[MACE-MPA-0 (machine-learned potential)] BaLaZr2O5 (space group P4/mmm): bulk modulus B0 = 130 GPa
[PET-MAD-S 1.6 (machine-learned potential)] TiTaAuC (space group R3m) (remark: without LO-TO splitting): highest Γ-point phonon frequency = 640 cm^-1
[DFT-LDA] CoIrGe2 (space group Pmn2_1) (remark: doubtful: it includes the strain energy of another functional's geometry): mixing energy relative to CoGe and IrGe in the Pnma structure = 21.06 meV per atom
[r2SCAN meta-GGA] silver(I) fluoride (space group I4/mmm): calculated electronic band gap = 0.00 eV [measured: AgF (Fm-3m): band gap = 2.8 eV (4.8 K)]
[r2SCAN meta-GGA] Sc3Zr3Ru3Cu2Pt (space group Imm2): bulk modulus B0 = 150 GPa
[DFT-LDA] AgSc2Au (space group Fm-3m): mean atomic volume = 18.4 Å³/atom
[rSCAN] Sr2AuCu (space group R3m) (remark: doubtful: it includes the strain energy of another functional's geometry): ΔEf = -0.41 eV atom⁻¹
[r2SCAN meta-GGA] lanthanum yttrium oxide (space group P2/m): mean atomic volume = 15.1 Å³/atom
[r2SCAN meta-GGA] SrMgCdSn2 (space group F222): density of states within about 0.4 eV of the Fermi energy = 0.328 states/eV per atom, highest Gamma-point phonon wavenumber of the calculated cell = 222.1 cm^-1
[DFT (PBEsol)] TiIrPtFe (space group Pmmm): bulk modulus B0 = 218 GPa
[HSE06+D3] LuHBr2 (space group P63/mmc): calculated direct band gap = 4.773 eV
[r2SCAN meta-GGA] Pt8NiPd (space group P4/m), -0.8% biaxial strain parallel to (001): lattice parameter a = 6.122 Å, crystallographic density Dx = 19.34 g/cm^3, ⟨dNN⟩ = 2.685 Å